With r²SCAN+U, we obtain for NiTiGeO5 (Cc) a net moment of 0.00 μB/atom.

With DFT (r2SCAN), we obtain for the monoclinic Y2Be2ZrO7(10-2) surface (C2/c) a surface energy of 0.98 J/m2.

Calculations on triclinic YbSiBr6 (P-1) with r²SCAN+rVV10 yield a volume of 34.9 Å³/atom.

Calculations on orthorhombic neodymium orthoferrite with DFT (r2SCAN) yield a bulk modulus of 184 GPa.

With r²SCANh, we obtain for ferroelastic lead phosphate a theoretical band gap of 4.82 eV.

With DFT (r2SCAN), we obtain for the Ni2In-type MnNiGa(11-24) surface a work function of 4.39 eV.

Calculations on YGa3O6 (I41/acd) with DFT (r2SCAN) yield a volume of 11.3 Å³/atom.

Calculations on monoclinic boron phosphate (Pc) with r²SCAN0 yield a net moment of 0.00 μB/atom.

Calculations on triclinic ScAlNb2Te6 (P-1) with r²SCAN+rVV10 yield an energy of formation of -0.67 eV/atom.

Calculations on rhombohedral molybdenum tribromide (R-3c) with HSE06+D3 yield a largest atomic moment of 2.09 μB, a magnetisation of 0.00 T and a lead of parallel spins over the best other order of -25 meV per magnetic atom.

With DFT (r2SCAN), we obtain for hexagonal La2CuIn3 (P6/mmm) a density of 7.08 g/cm³, an energy above competing phases of 26 meV/atom, a cohesive energy of 3.71 eV/atom and a states at Fermi level of 0.75 per eV per atom.

With DFT (r2SCAN), we obtain for orthorhombic ordered LuFe2Ge0.5Si0.5C (Amm2) a bulk modulus of 144 GPa.

Calculations on Cs2RuH8 (C2/c) (reaction: emptying_H2) with the RPA on a reaction (on r²SCAN's orbitals) yield a mean energy to give off all its H2 by the RPA of 0.48 eV per molecule.

With DFT (r2SCAN), we obtain for Na3BO3 (P63/m) a volume of 12.1 Å³/atom. Experiment gives Na3BO3 (P21/c) a volume of 12.18 Å³/atom (diffraction).

Calculations on tetragonal Ti2GeTc3O12 (I4_1md) with r²SCAN+U yield a volume of 10.6 Å³/atom.

With DFT (r2SCAN), we obtain for orthorhombic Y3MgSn2 (Pnma) a volume of 27.3 Å³/atom.

Calculations on monoclinic Hf3TiN5 (Cm) with DFT (r2SCAN) yield an energy of formation of -1.84 eV/atom.

With hybrid DFT (HSE06), we obtain for wurtzite ZnO (P63mc) a theoretical band gap of 2.53 eV. Measurements on it find a band gap of 3.3 eV (298 K).

Calculations on monoclinic Sn2MoO7 (P2_1/c) with r²SCAN+rVV10 yield a theoretical band gap of 2.55 eV.

Calculations on monoclinic LaAl4Si3 (P2_1/c) with DFT (r2SCAN) yield an energy of formation of -0.21 eV/atom.

Calculations on rhombohedral Nb3SbS6 (R-3m) with r²SCAN+rVV10 yield a net moment of 0.00 μB/atom.

With DFT (r2SCAN), we obtain for cubic Ti3CrN (Pm-3m) a net moment of 0.56 μB/atom.

Calculations on orthorhombic Ti4MoNi3 (Cmcm) with DFT-PBEsol yield a density of 7.05 g/cm³, an energy above competing phases of 33 meV/atom and a states at Fermi level of 0.92 per eV per atom.

With DFT (r2SCAN), we obtain for the (010) surface of Ti2NbV (Imm2) a surface energy of 2.04 J/m2.